Calculated properties

Within HSE06, NiAl4 (I4/m) (-1.2% isotropic strain within the (001) plane) is found to have a V/N of 14.2 Å³/atom. Within r2SCAN, Ba2ZnP2 (Cmc21) is found to have a ΔEf of -1.08 eV/atom. Lu4ZrAg5 (P4/mmm) (+5.4% shear deformation between [001] and [110]) was studied in r²SCAN+SOC, where its density of states N(E) averaged over approximately EF ± 0.2 eV equals 0.753 states/eV per atom. Within PBEsol, scheelite-type BaMoO4 is found to have a polycrystalline shear modulus in the Voigt-Reuss-Hill approximation of 25.19 GPa, a Hill-averaged Young's modulus of 66.74 GPa, a second-order elastic constant C11 of 97.31 GPa, a second-order elastic constant C12 of 57.51 GPa and a second-order elastic constant C13 of 45.39 GPa. Within MN12-SX, Ba2Ca2Sb2Se (I4/mmm) is found to have a theoretical smallest direct gap of 1.157 eV and a harmonic average of the effective mass of holes over crystal directions of 0.577 mₑ. 4H-SnS2 was studied in rev-vdW-DF2, where its harmonic average of the effective mass of holes over crystal directions equals 1.061 mₑ. Within r2SCAN, Ca3N2 (P63/mmc) is found to have a V/N of 19.1 Å³/atom. AlGaNAs (Pmm2) (Pmm2 order with 44% unlike pairs) was studied in SCAN (remark: doubtful: it includes the strain energy of another functional's geometry), where its ΔEf equals -0.45 eV/atom. Within LDA, InAl4N2As3 (R3m) (at the lattice parameters of InGa4N2As3) is found to have a density of states N(E) averaged over approximately EF ± 0.2 eV of 0.072 states/eV per atom. Within PBEsol, Ti7Ru (I4/mmm) is found to have a V/N of 15.8 Å³/atom. Hf3ZrPd4Ge4 (Pm) (+1% isotropic strain within the (001) plane) was studied in HSE06, where its theoretical bandgap energy equals 0.00 eV. Within PBEsol, HgAt (Fm-3m) is found to have a density of states N(E) averaged over approximately EF ± 0.2 eV of 0.601 states/eV per atom and an average vF of 7.307 10⁵ m/s. Within PBEsol, In4GaSb2As3 (Cm) (-1% isotropic strain within the (100) plane) is found to have a strain energy of 2.227 meV per atom and an avg. in-plane stress (+ = tension) of -1.047 GPa. Sc5Ag4Sn (P4/mmm) was studied in PBEsol (remark: doubtful: the average over energy may be far from the value at the Fermi level itself, and can even change the other way), where its density of states N(E) averaged over approximately EF ± 0.2 eV equals 0.906 states/eV per atom. Within PBEsol, KTcCl6 (R-3m) (+2.25% shear deformation between [1-100] and [11-20]) is found to have a theoretical bandgap energy of 0.00 eV. Within EAM (force field), Co2AgAl3 (P3m1) is found to have a K0 of 97 GPa. Within HSE06, Hf2RuGe2 (P4/mbm) is found to have a V/N of 17.0 Å³/atom. Within MN15-L, TiPt (P4/nmm) is found to have a density of states N(E) averaged over approximately EF ± 0.2 eV of 1.023 states/eV per atom and an average vF of 3.342 10⁵ m/s. Ag2Al (Cmmm) (under uniaxial strain of -0.5% in the [010] direction) was studied in rMS-RPBEl, where its density of states N(E) averaged over approximately EF ± 0.2 eV equals 0.256 states/eV per atom. Pb6STe5 (C2/m) (+2% biaxial strain parallel to (010), zero out-of-plane strain) was studied in r2SCAN, where its harmonic average of the effective mass of holes over crystal directions equals 0.173 mₑ, its strain energy equals 8.069 meV per atom and its avg. in-plane stress (+ = tension) equals 1.869 GPa. PdNiGe2 (P21/m) was studied in rSCAN, where its density of states N(E) averaged over approximately EF ± 0.2 eV equals 0.325 states/eV per atom. Sn2ZnN (P63/mmc) was studied in r2SCAN (remark: doubtful), where its density of states N(E) averaged over approximately EF ± 0.2 eV equals 0.370 states/eV per atom. ordered Ba0.25Ca0.75O (Pm-3m) was studied in HSE06, where its V/N equals 16.1 Å³/atom. LiGaSe2 (P-4m2) was studied in PBEsol, where its V/N equals 22.7 Å³/atom. When LiGaSe2 (Pna21) is measured, the volume is 22.98 Å³/atom (diffraction). Y3Pd2Mg (P4/mmm) was studied in HISS, where its theoretical bandgap energy equals 0.00 eV. LiCa2AgCl6 (R3) was studied in PET-MAD-S 1.6 (machine-learned potential), where its K0 equals 33 GPa. Sn7Ge5 (Cm) was studied in GFN1-xTB (tight binding) (remark: doubtful: it relaxed to a cell whose proportions differ from the given one's by over 8%; without LO-TO splitting), where its highest phonon wavenumber at q = 0 (without LO–TO splitting) equals 245 cm-1. Within PBEsol, wurtzite-kesterite Ag2ZnSiS4 is found to have a ΔEf of -0.51 eV/atom. In2GaS (Cmcm) (-1% isotropic strain within the (010) plane) was studied in PBEsol (remark: doubtful), where its strain energy equals 1.564 meV per atom. TiMoN2 (P63/mmc) was studied in PET-OMat-S (machine-learned potential) (remark: without LO-TO splitting), where its highest phonon wavenumber at q = 0 (without LO–TO splitting) equals 562 cm-1. C22H15I2O6P (P1) was studied in rVV10, where its electron band mass equals 3.97 mₑ. NaLiPb2S3 (Cm) was studied in HSE06 (remark: doubtful), where its harmonic average of the effective mass of holes over crystal directions equals 1.464 mₑ.